DFT results

Q: What does r2SCAN+D3(BJ) give for a two-dimensional crystal of bismuth(III) sulfide (Bi<sub>2</sub>S<sub>3</sub>)?
A: The conduction-band effective mass is 0.30 m0.

Task: estimate the PET-OMat-S (machine-learned potential) result for hcp osmium (ε<sub>biax</sub> = +1.5% in the (0001) plane) (remark: without LO-TO splitting).
Answer: top zone-centre optical mode 203 cm⁻¹

Q: What does PET-MAD-S 1.6+D3(BJ) (machine-learned potential) give for Br<sub>2</sub>Cl<sub>3</sub>F<sub>3</sub> (#8) (-3.6% [010] uniaxial strain, lateral dimensions fixed)?
A: The E(ε) − E(0) is 1.861 meV/atom and the uniaxial stress (tension positive) is -0.837 GPa.

Q: What does r2SCAN+rVV10 give for Ge<sub>2</sub>InGaTe<sub>5</sub> (#156) (pressure: 3 GPa)?
A: The density of states at the Fermi level is 0.303 states/eV per atom.

Task: estimate the PBE result for Hf<sub>3</sub>P<sub>2</sub>S<sub>3</sub> (#189) (uniaxial [11-20] strain of +3.6%).
Answer: density of electronic states g(E) within roughly 0.2 eV on either side of the Fermi level 0.141 states/eV per atom

Q: What does vdW-DF-cx give for Si<sub>4</sub>CGe<sub>3</sub> (#38) (uniaxial [100] strain of +1.5%)?
A: The density of electronic states g(E) within roughly 0.2 eV on either side of the Fermi level is 0.132 states/eV per atom.

Q: What does PET-OMat-S (machine-learned potential) give for VNi<sub>3</sub>Si<sub>8</sub> (#65) (remark: without LO-TO splitting)?
A: The top zone-centre optical mode is 415 cm⁻¹.

Q: What does LDA give for RuNbO<sub>4</sub> (#65)?
A: The a-axis lattice constant is 6.444 Å, the lattice parameter b is 6.542 Å, the unit-cell edge length c is 3.077 Å, the density ρ is 6.604 g/cm^3 and the mean NN distance is 1.981 Å.

Task: estimate the r2SCAN result for TaRuIrCo (#47).
Answer: density of electronic states g(E) within roughly 0.2 eV on either side of the Fermi level 0.808 states/eV per atom and ⟨v<sub>F</sub>⟩ 3.993 10⁵ m/s

Task: estimate the PBE+U result for AgMnSnO4 (Pmc21).
Answer: a-axis lattice constant 3.068 Å, lattice parameter b 5.980 Å and unit-cell edge length c 10.09 Å

Q: What does r2SCAN+D3(BJ) give for SnZnO<sub>2</sub> (#99) (pressure: 2 GPa)?
A: The relative volume change is -5.736 %.

Q: What does LAK give for NbTiO4 (P4/mmm)?
A: The total magnetic moment per atom is 0.2 μB per atom.

Q: What does LDA give for Bi2SeTe2 (R3m)?
A: The calculated direct band gap is 0.364 eV.
Experimentally, Bi2SeTe2 (R-3m) has a band gap of 0.29 eV (maximum of Bi2Te3-Bi2Se3 alloy series, near this composition).

Task: estimate the PBE result for silicon clathrate VIII (uniaxial [001] strain of +2.4%) (remark: without LO-TO splitting).
Answer: top zone-centre optical mode 503 cm⁻¹
Experimentally, unstrained Si (diamond cubic, Fd-3m) has a highest zone-centre phonon of 520 cm⁻¹ (single crystal, micro-Raman).

Task: estimate the PBE result for a two-dimensional crystal of WMoSe<sub>4</sub> (uniaxially strained by +0.75% along a shortest lattice vector) (remark: doubtful: the k-points may have missed a band edge, or a crossing of bands).
Answer: ionization energy 5.2 eV

Q: What does SevenNet-l3i5 (machine-learned potential) give for Ir2ZnGa2 (I4/mmm) (remark: without LO-TO splitting)?
A: The top zone-centre optical mode is 266 cm⁻¹.

Task: estimate the PBE result for a two-dimensional crystal of Sb<sub>2</sub>Se<sub>2</sub>Te (both in-plane lattice constants changed by +1.5%).
Answer: E(ε) − E(0) 2.999 meV/atom and mean normal membrane stress (tension positive) 1.200 N/m

Q: What does WC give for Fe<sub>3</sub>Co<sub>5</sub> (#25)?
A: The density of electronic states g(E) within roughly 0.2 eV on either side of the Fermi level is 0.886 states/eV per atom, the spin polarization near the Fermi level is -65.34 % and the max. atomic spin moment m<sub>s</sub> is 2.744 μ_B.

Task: estimate the LDA result for TaGe (#216).
Answer: atomic volume 24 Å3/atom

Q: What does CHGNet 0.3.0 (machine-learned potential) give for double perovskite MgLa<sub>2</sub>TiO<sub>6</sub> (pressure: 9 GPa)?
A: The atomic volume is 12 Å3/atom.
Experimentally, MgLa2TiO6 (P21/c) at ambient pressure has a volume of 12.10 Å³/atom (diffraction).

Q: What does PBEsol give for CaZn<sub>2</sub>Cu<sub>3</sub> (#65) (uniaxial [100] strain of +1.5%)?
A: The atomic volume is 16 Å3/atom.

Q: What does PBEsol give for Li2InGaO4 (P2/m)?
A: The atomic volume is 10 Å3/atom.

Q: What does r2SCAN give for W2AlC (P63/mmc)?
A: The atomic volume is 13 Å3/atom.

Q: What does PBE give for tetragonal Ba₂RuSnO₆ (No. 123) (remark: doubtful)?
A: The total magnetic moment per atom is 0.2 μB per atom.